Calculated properties

When the (11-20) facet of rhombohedral PtTe (R-3m, no. 166) (6.0-Å-thick slab) is calculated with DFT (PBEsol), the surface formation energy is 1.12 J/m2. We ran DFT (PBE) on the (110) surface of Pt (Fm-3m) (7.0 Å film) and found that its N(E) within ~0.2 eV of E_F is 1.930 states/eV per atom. When orthorhombic PdSeS (Pca2_1, no. 29) is calculated with rev-vdW-DF2, the enthalpy of formation is -0.31 eV/atom. We ran DFT (PBEsol) on a two-dimensional (2D) nanosheet of HfZrSnSe6 and found that its calculated largest energy gap near the Fermi level is 0.431 eV and its calculated energy of the lowest unoccupied state relative to the highest occupied state is 0.070 eV. We ran HSE06@PBE on a sheet of Sb4Se3Te3 (Pm) (1 layer) and found that its calculated minimum direct band gap is 0.996 eV. We ran DFT (PBEsol) on Vac_As^0 in hexagonal TaAs (P-6m2, no. 187) (cell size N_atoms = 36) and found that its N(E) within ~0.4 eV of E_F is 0.271 states/eV per atom. When Ni_Cu (site 2 of 2) in rhombohedral Cu2S3O12 (R-3, no. 148) (1 of 4 replaced) is calculated with DFT (PBE), the lattice parameter a is 8.170 Å, the c lattice constant is 22.58 Å, the mean dopant–neighbour distance over the 6 closest atoms is 1.941 Å and the relative change in volume per atom is -3.191 %. We ran DFT (PBEsol) on the (10-10) surface of C14 YOs2 (P63/mmc) (4.5 Å film) and found that its calculated band-gap energy is 0.00 eV. Experiment gives bulk YOs2 (C14, P63/mmc) a band gap of 0 eV (a metal, no gap). When the (11-20) facet of rhombohedral RuIr (R-3m, no. 166) (6.7-Å-thick slab) is calculated with r2SCAN meta-GGA, the N(E) within ~0.2 eV of E_F is 1.226 states/eV per atom. We ran DFT-LDA on monoclinic NbVO5 (Cc, no. 9) (remark: doubtful: it includes the strain energy of another functional's geometry) and found that its enthalpy of formation is -2.78 eV/atom. When the (11-20) facet of rhombohedral NiRu (R-3m, no. 166) (7.9-Å-thick slab) is calculated with DFT (PBE), the work function Φ is 4.53 eV. We ran DFT (PBEsol) on the (001) facet of monoclinic CoCu (P2/m, no. 10) (6.1-Å-thick slab) and found that its work function Φ is 5.01 eV. We ran DFT (PBEsol) on the (100) facet of monoclinic Hf3Zr2TiN6 (C2/m, no. 12) (14.2-Å-thick slab) and found that its work function Φ is 3.27 eV. We ran DFT (PBEsol) on C_i^0 in Cu3Au-type PdAu3 (cell size N_atoms = 32) and found that its N(E) within ~0.4 eV of E_F is 0.319 states/eV per atom. We ran DFT (PBE) on a (10-10) thin film of GaSb (~8 Å thick, outermost Sb replaced by P) and found that its E_vac − E_VBM is 5.30 eV. When the (10-10) facet of wurtzite MgO (P6_3mc, no. 186) (14.3-Å-thick slab) is calculated with DFT (PBEsol), the E_vac − E_VBM is 5.47 eV. Measurements on MgO (Fm-3m) find an ionisation energy of 6.7 eV (MIES). We ran r2SCAN meta-GGA on Hf2TiC3 (Cmmm) and found that its enthalpy of formation is -1.06 eV/atom. When the (001) facet of rock salt LuS (21.2-Å-thick slab) is calculated with DFT (PBE), the work function Φ is 2.37 eV. We ran DFT (PBEsol) on hexagonal CoAg (P-6m2, no. 187) and found that its cell volume per atom is 13.8 A^3/atom. We ran revTPSS on Ge substituting for Si (site 1 of 8) in Ti2NbVSi8 (Pmm2) (12.5% Ge) and found that its N(E) within ~0.4 eV of E_F is 0.440 states/eV per atom. When trigonal SnO2 (P3_121, no. 152) is calculated with HSE06 hybrid DFT, the calculated minimum direct band gap is 3.375 eV. Experiment gives SnO2 (P42/mnm) a band gap of 3.5 eV (approximate). When Sn_In in hexagonal LaPd2In (P6_3/mmc, no. 194) (1 of 8 replaced) is calculated with DFT (PBEsol), the substitutional energy is -0.30 eV. When rhombohedral ordered PbS0.5Se0.5 (R3m, no. 160) is calculated with DFT-LDA (remark: doubtful: the gap is so narrow that the bands may be crossed or inverted), the calculated band-gap energy is 0.05 eV. As measured, PbS0.5Se0.5 (alloy, Fm-3m) has a band gap of 0.33 eV (300 K). We ran DFT (PBE) on hexagonal CuGa2SiN4 (P-6m2, no. 187) (remark: doubtful) and found that its N(E) within ~0.4 eV of E_F is 0.186 states/eV per atom. We ran DFT (PBE) on Te substituting for P in Ir2P (Fm-3m) (1 in 8) and found that its N(E) within ~0.4 eV of E_F is 0.315 states/eV per atom. When Ge_Al in cubic LiRhAl2 (Fm-3m, no. 225) (1 of 16 replaced) is calculated with vdW-DF-cx, the N(E) within ~0.4 eV of E_F is 0.360 states/eV per atom. We ran DFT (PBE) on tetragonal ordered LaMg0.5Zn0.5 (P4/mmm, no. 123) and found that its bulk modulus K is 39 GPa. We ran DFT-LDA on Li_i^0 in α-SnS (32-atom host supercell, S-rich regime) (remark: doubtful: it includes the strain energy of another functional's geometry) and found that its formation enthalpy is -0.65 eV. When rhombohedral SrTiO3 (R3m, no. 160) is calculated with DFT (PBE), the calculated band-gap energy is 2.12 eV. When SrTiO3 (cubic perovskite, Pm-3m) is measured, the band gap is 3.25 eV. We ran WC on the (100) facet of orthorhombic Fe3NiP2 (Pmn2_1, no. 31) (5.3-Å-thick slab) (remark: doubtful: it includes the strain energy of another functional's geometry) and found that its surface formation energy is 2.47 J/m2. When triclinic H5As3O10 (P-1, no. 2) is calculated with DFT-LDA, the cell volume per atom is 9.6 A^3/atom. As measured, H5As3O10 (P-1) has a volume of 10.29 Å³/atom (diffraction). When the (100) surface of CdBiS2Br (C2/m) (19.9 Å film) is calculated with DFT (PBE), the EA is 4.22 eV.